First-principles data

With DFT (PBEsol), we obtain for lithium niobite (LiNbO₂) (+1.5% (0001) biaxial strain, out-of-plane dimension fixed) a ⟨dNN⟩ of 2.133 Å, a shortest Nb–neighbor distance in the first coordination shell of 2.139 Å and a longest Nb–neighbour distance in the first coordination sphere of 2.139 Å.

Calculations on WVHfC₂ (R3m) with MACE-MPA-0 (machine-learned potential) yield a formation energy of -0.37 eV atom⁻¹.

With DFT (LDA), we obtain for Heusler SnNi₂Lu (Fm-3m) a V/N of 15.1 Å3/atom. Experiment gives it a volume of 15.97 Å³/atom (diffraction).

Calculations on rock salt lanthanum monoantimonide (Fm-3m) ((001)-plane biaxial strain: -3%) with DFT (LDA) (remark: doubtful) yield a D(E) averaged from about 0.2 eV below to about 0.2 eV above EF of 0.178 states/eV per atom.